Computed values

| compound | symmetry | system | theory | volume per atom [Å^3/atom] | expt. |
|---|---|---|---|---|---|
| trigonal SnZrS<sub>2</sub>Te<sub>2</sub> | P-3m1, No. 164 | - | BEEF-vdW | 30.3 | - |
| tetragonal GeBr<sub>4</sub> | I-42m, No. 121 | 1.5 GPa | LDA | 27.8 | GeBr4 (P21/c) at ambient pressure: volume 34.68 Å³/atom (93 K, diffraction) |